{"formula": "Ga3AlO6", "sg": "Cm", "xc": "GGA-PBE", "formation energy [eV/atom]": -2.1}
{"formula": "orthorhombic TlIn₃SbBi₃", "sg": "Amm2", "xc": "MACE-MPA-0 (machine-learned potential)", "volume [Å³/atom]": 31}
{"formula": "InAlO3", "sg": "Cm", "xc": "DFT-LDA", "electron effective mass [m_e]": 0.26}
{"formula": "trigonal Ge₂ScGaTe₅", "sg": "P3m1", "xc": "rev-vdW-DF2", "density [g/cm³]": 5.926, "mean distance to the nearest neighbour [Å]": 2.840, "lattice constant a [Å]": 4.103, "lattice constant c [Å]": 17.26, "mean distance from the Sc site to its 6 nearest neighbours [Å]": 2.922}
{"formula": "thiospinel CuTi₂S₄", "sg": "Fd3̄m", "case": "-2% biaxial strain in the (001) plane", "xc": "r²SCAN", "volume [Å³/atom]": 17, "lab value": "unstrained CuTi2S4 (Fd-3m): volume = 17.89 Å³/atom (293 K, diffraction)"}
{"formula": "cadmoselite (CdSe)", "case": "+3% uniaxial strain along [0001]", "xc": "r²SCAN", "calculated smallest direct gap [eV]": 0.964, "lab value": "unstrained CdSe (hexagonal, P63mc): band gap = 1.7 eV"}
{"formula": "cubic RuCuAl", "sg": "F4̄3m", "xc": "PET-OMat-S (machine-learned potential)", "volume [Å³/atom]": 15}
{"formula": "orthorhombic Cu₆AlGa", "sg": "Pmm2", "case": "on the lattice of Cu6AlSn", "xc": "GGA-PBEsol", "density of states within about 0.2 eV of the Fermi level [states/eV per atom]": 0.337}
{"formula": "monoclinic Ga₄PAs₃", "sg": "Cm", "xc": "GGA-PBE", "formation energy [eV/atom]": -0.4}
{"formula": "TiTaO4", "sg": "P-421m", "xc": "GGA-PBEsol", "magnetic moment [μB/atom]": 0.1}
{"formula": "α-Pt₂Si", "case": "at 2.5 GPa", "xc": "SevenNet-l3i5 (machine-learned potential)", "remark": "doubtful", "volume [Å³/atom]": 16, "lab value": "Pt2Si (I4/mmm) at ambient pressure: volume = 15.49 Å³/atom (diffraction)"}
{"formula": "monoclinic Hf₂ZrS₆", "sg": "C2/m", "case": "-0.5% biaxial strain in the (001) plane", "xc": "PBE+D3(BJ)", "longest distance from Hf to its first shell of neighbours [Å]": 2.534, "strain normal to the (001) plane [%]": 0.187}
{"formula": "cubic Y₄Sb₂S₃", "sg": "P4̄3m", "xc": "r²SCAN", "calculated smallest direct gap [eV]": 0.170}
{"formula": "orthorhombic NbMo", "sg": "Cmmm", "xc": "GGA-PBE", "volume [Å³/atom]": 17}
{"formula": "Cd3MgSe4", "sg": "R-3m", "xc": "GGA-PBEsol", "volume [Å³/atom]": 22}
{"formula": "tetragonal Ga₅Sb₄Bi", "sg": "I4̄m2", "xc": "PET-OMAD-S (machine-learned potential)", "elastic constant C44 [GPa]": 32.05}
{"formula": "In2AlN3", "sg": "I-4m2", "case": "on the lattice of Ga2AlN3", "xc": "r²SCAN", "calculated smallest direct gap [eV]": 1.549}
{"formula": "tetragonal V₄RuNi₂Ge₈", "sg": "P4̄m2", "xc": "GGA-PBE", "magnetic moment [μB/atom]": 0.0}
{"formula": "cubic NiZn₃", "sg": "Pm3̄m", "xc": "r²SCAN", "volume [Å³/atom]": 13}
{"formula": "trigonal Au₂BaSnO₄", "sg": "P3̄m1", "case": "on the lattice of Au2PbSnO4", "xc": "WC", "remark": "doubtful", "density of states within about 0.2 eV of the Fermi level [states/eV per atom]": 0.658}
{"formula": "trigonal AlBN₂", "sg": "P3m1", "case": "-4.5% biaxial strain in the (0001) plane, other dimensions held", "xc": "HSE06@PBE", "calculated band gap [eV]": 4.6}
{"formula": "orthorhombic CsLaAl₂Ge₂", "sg": "Pmm2", "case": "-1.2% biaxial strain in the (001) plane", "xc": "SevenNet-0 (machine-learned potential)", "volume [Å³/atom]": 27}
{"formula": "tetragonal Sr₂ZrRuO₆", "sg": "P4/mmm", "case": "-1.5% uniaxial strain along [001]", "xc": "GGA-PBEsol", "volume [Å³/atom]": 13}
{"formula": "tetragonal Co₂NF", "sg": "P4̄m2", "xc": "PET-MAD-S 1.6 (machine-learned potential)", "lowest optical phonon at the zone centre (negative if imaginary) [cm⁻¹]": 188.1}
{"formula": "Ag3Sb", "sg": "Pm-3m", "case": "at 10 GPa", "xc": "DFT-LDA", "volume [Å³/atom]": 17, "lab value": "Ag3Sb (Pmm2) at ambient pressure: volume = 18.93 Å³/atom (diffraction)"}
{"formula": "tetragonal ScAlN₂", "sg": "P4/mmm", "case": "+1.5% shear strain between [100] and [001]", "xc": "SCAN", "electron effective mass [m_e]": 0.28}
{"formula": "cubic BaCaTi₂O₆", "sg": "Fm3̄m", "xc": "r²SCAN", "lattice constant a [Å]": 7.856, "density [g/cm³]": 5.056, "mean distance to the nearest neighbour [Å]": 2.127}
{"formula": "tetragonal Hf₂CN", "sg": "P4/mmm", "case": "on the lattice of Ti2CN", "xc": "GGA-PBE", "bulk modulus [GPa]": 548}
{"formula": "cubic MgIr₂Si", "sg": "Fm3̄m", "xc": "GGA-PBEsol", "lowest optical phonon at the zone centre (negative if imaginary) [cm⁻¹]": 155.8}
{"formula": "zincblende CuBr", "case": "+1% biaxial strain in the (001) plane", "xc": "GGA-PBEsol", "density [g/cm³]": 5.435, "mean distance to the nearest neighbour [Å]": 2.424, "shortest distance from Br to its first shell of neighbours [Å]": 2.424, "longest distance from Br to its first shell of neighbours [Å]": 2.424, "strain normal to the (001) plane [%]": -1.580, "lab value": "unstrained CuBr (zincblende, F-43m): density = 5.169 g/cm³ (single crystal, 300 K, X-ray density)"}
{"formula": "L12 Pd3Sn", "sg": "Pm-3m", "case": "+1% uniaxial strain along [111]", "xc": "GGA-PBE", "volume [Å³/atom]": 17, "lab value": "unstrained Pd3Sn (Pm-3m): volume = 15.61 Å³/atom (diffraction)"}
{"formula": "zinc-blende BP", "sg": "F-43m", "case": "+2.25% biaxial strain in the (001) plane, other dimensions held", "xc": "DFT-LDA", "mean electronic relative permittivity": 9.228, "lab value": "unstrained BP (zinc-blende, F-43m): electronic permittivity = 8.2"}